When CdZnS2 in P3m1 (-1.2% uniaxial strain along [1-100]) is calculated with DFT-PBEsol, the energy relative to the unstrained cell is 0.684 meV/atom and the uniaxial stress, positive in tension is -0.760 GPa.

We ran SCAN on stannite-type Cu2ZnGeSe4 (at 4 gigapascals) and found that its computed smallest direct gap is 0.166 eV. When Cu2ZnGeSe4 (I-4) at ambient pressure is measured, the band gap is 1.38 eV (powder, diffuse reflectance).

We ran PBE+D3(BJ) on NbMoS2Se2 in P3m1 (-0.8% (0001) biaxial strain) and found that its lattice constant a is 3.260 Å, its lattice constant c is 12.34 Å, its density is 6.009 g/cm³, its mean distance to the nearest neighbour is 2.470 Å, its shortest distance from Se to its first shell of neighbours is 2.534 Å and its longest distance from Se to its first shell of neighbours is 2.579 Å.

When CdCrTe2 in R3m is calculated with PET-OMat-S (machine-learned potential), the bulk modulus is 38 GPa.

When LaInO3 in R-3c (+1% uniaxial strain along [0001]) is calculated with DFT-PBE, the volume is 14.8 Å³/atom. In the lab, unstrained LaInO3 (Pnma) shows a volume of 13.97 Å³/atom (295 K, diffraction).

We ran PBE+U on Zr3TiSe8 in Pmm2 and found that its hole mass (harmonic mean over directions) is 0.292 m_e.

We ran DFT-PBEsol on zinc blende HgSe in F-43m (-2.4% (111) biaxial strain) and found that its lowest optical phonon at the zone centre (negative if imaginary) is 131.2 cm⁻¹.

When InGa3Se3S in P3m1 is calculated with GW (G₀W₀@PBEsol), the computed smallest direct gap is 1.501 eV.